With HSE06, we obtain for ordered VW0.5Mo0.5S4 (P-6m2, #187) a net moment of 0.17 μB per atom. With LDA, we obtain for NiAs-type chromium monotelluride (P63/mmc, #194) (-3% biaxial strain in the (0001) plane, other dimensions held) a net moment of 1.62 μB per atom. Experimentally, unstrained CrTe (hexagonal pyrrhotite structure, P63/mmc) has a saturation moment per atom of 1.2 μB (0 K). Calculations on CrIn2TiO6 (P-6m2) with PBEsol yield a net moment of 0.32 μB per atom. Calculations on InGaCuO4 (R3m, #160) with SCAN yield a net moment of 0.15 μB per atom. Calculations on CoCuNiSn (F-43m, #216) with PBEsol yield a net moment of 0.11 μB per atom. Calculations on rock-salt CrN (Fm-3m) with PBE (remark: not the ground state) yield a net moment of 1.23 μB per atom. Calculations on HgP2Cr2O8 (Fddd, #70) with r2SCAN yield a net moment of 0.00 μB per atom. Calculations on HfV3O8 (Cmmm, #65) with WC yield a net moment of 0.25 μB per atom. Calculations on FeMgO2 (C2/m, #12) with PBE (remark: not the ground state) yield a net moment of 0.00 μB per atom. Calculations on Cr4TiCN4 (P3m1, #156) with WC yield a net moment of 0.00 μB per atom. Calculations on CsBaFeO3 (Cmce, #64) with r2SCAN yield a net moment of 0.00 μB per atom. Calculations on LiV2O4 (Fd-3m, #227) (-4.5% uniaxial strain along [001]) with SCAN yield a net moment of 0.43 μB per atom. With PBEsol, we obtain for FeIr (R-3m) a net moment of 0.00 μB per atom. Calculations on NiVSbO6 (Cc, #9) with PBE (remark: not the ground state) yield a net moment of 0.22 μB per atom. Calculations on Tl2CoAlF7 (Imma, #74) with PBE+U yield a net moment of 0.00 μB per atom. With vdW-DF, we obtain for RhCo (P-6m2, #187) a net moment of 1.29 μB per atom. Calculations on a sheet of CrOCl (+0.8% biaxial strain in its plane) with PBEsol yield a net moment of 1.00 μB per atom. Calculations on MnCoB2 (Amm2, #38) with LDA yield a net moment of 0.33 μB per atom. When Co0.5Mn0.5B (alloy, Pnma) is measured, the saturation moment per atom is 0.4245 μB (VSM). Calculations on MnAl2O4 spinel (Fd-3m) (-1.6% biaxial strain in the (001) plane) with r2SCAN yield a net moment of 0.00 μB per atom. Calculations on MoCo9 (P-6m2, #187) (-0.8% biaxial strain in the (0001) plane) with PBEsol yield a net moment of 1.32 μB per atom. Calculations on K4MoPtF12 (R-3m, #166) with r2SCAN yield a net moment of 0.11 μB per atom. With revPBE, we obtain for gamma′-Fe3PdN a net moment of 1.68 μB per atom. Calculations on dicobalt phosphide (Fm-3m, #225) (on the lattice of Ir2P) with PBEsol yield a net moment of 0.00 μB per atom. With PBEsol, we obtain for CrFeNi2P2 (P-62m, #189) a net moment of 0.53 μB per atom.